First-principles data

HSE06 gives AsPSr2Zn (P2_1/m, No. 11) a lattice constant a of 7.525 Å, a lattice constant b of 4.227 Å, a lattice constant c of 9.242 Å, a density of 4.097 g/cm³, a mean distance to the nearest neighbour of 2.598 Å and a β of the conventional cell of 107.2 °.
HSE06 predicts that ordered Mg0.25Cd0.75S0.25Se0.75 (R3m, No. 160) (+1% biaxial strain in the (0001) plane) has a lattice constant a of 4.308 Å, a lattice constant c of 41.44 Å, a density of 4.715 g/cm³, a mean distance to the nearest neighbour of 2.596 Å, a shortest distance from Mg to its first shell of neighbours of 2.580 Å and a longest distance from Mg to its first shell of neighbours of 2.605 Å.
r2SCAN gives α-quartz O2Si (P3_221, No. 154) (at 4.5 GPa) a lattice constant a of 4.757 Å, a lattice constant c of 5.299 Å, a density of 2.882 g/cm³, a mean distance to the nearest neighbour of 1.607 Å, a shortest distance from O to its first shell of neighbours of 1.607 Å and a longest distance from O to its first shell of neighbours of 1.615 Å. In the lab, O2Si (low quartz (α-quartz), P3121) at ambient pressure shows a = 4.913 Å. In the lab, O2Si (α-quartz (low quartz), P3121) at ambient pressure shows a density of 2.65 g/cm³.
r2SCAN gives Cs2LaLuS4 (P-3m1, No. 164) a lattice constant a of 4.164 Å, a lattice constant c of 16.14 Å, a density of 4.851 g/cm³ and a mean distance to the nearest neighbour of 2.996 Å.
HSE06 gives geikielite (MgTiO3) (R-3) a lattice constant a of 5.043 Å, a lattice constant c of 13.87 Å, a density of 3.920 g/cm³ and a mean distance to the nearest neighbour of 1.898 Å. Experimentally, it has a = 5.054, c = 13.898 Å (ilmenite, ceramic, hexagonal setting, X-ray diffraction) and a density of 3.895 g/cm³ (geikielite, 299 K, X-ray cell volume).
r2SCAN predicts that PtSSi (Pca2_1, No. 29) (at 10 GPa) has a lattice constant a of 5.694 Å, a lattice constant b of 5.772 Å, a lattice constant c of 5.643 Å, a density of 9.139 g/cm³, a mean distance to the nearest neighbour of 2.240 Å and a shortest distance from S to its first shell of neighbours of 2.189 Å.
r2SCAN predicts that AlMoN2 (P3m1, No. 156) has a lattice constant a of 2.993 Å, a lattice constant c of 5.733 Å, a density of 5.633 g/cm³ and a mean distance to the nearest neighbour of 1.906 Å.
PBEsol predicts that ordered Ba0.5Sr0.5Bi5 (C2/m, No. 12) has a lattice constant a of 8.664 Å, a lattice constant b of 11.10 Å, a lattice constant c of 8.601 Å, a density of 9.782 g/cm³, a mean distance to the nearest neighbour of 3.223 Å and a β of the conventional cell of 108.1 °.
r2SCAN predicts that B3N2P (C222, No. 21) has a lattice constant a of 3.964 Å, a lattice constant b of 11.84 Å, a lattice constant c of 3.962 Å, a density of 3.265 g/cm³, a mean distance to the nearest neighbour of 1.677 Å and a shortest distance from B to its first shell of neighbours of 1.631 Å.
PBEsol gives In2Ga2S2TeSe (Pm) a lattice constant a of 4.689 Å, a lattice constant b of 3.973 Å, a lattice constant c of 10.43 Å, a density of 5.469 g/cm³, a mean distance to the nearest neighbour of 2.452 Å and a β of the conventional cell of 90.71 °.
r2SCAN gives GaPt2SrTi (I-4m2, No. 119) a lattice constant a of 4.169 Å, a lattice constant c of 11.57 Å, a density of 9.832 g/cm³, a mean distance to the nearest neighbour of 2.720 Å, a shortest distance from Ga to its first shell of neighbours of 2.589 Å and a longest distance from Ga to its first shell of neighbours of 2.589 Å.
HSE06 predicts that Rb2CrF5 (P4/mmm) (+1.5% biaxial strain in the (001) plane) has a lattice constant a of 6.418 Å, a lattice constant c of 3.873 Å, a density of 3.309 g/cm³, a mean distance to the nearest neighbour of 2.179 Å, a shortest distance from F to its first shell of neighbours of 1.897 Å and a longest distance from F to its first shell of neighbours of 1.937 Å.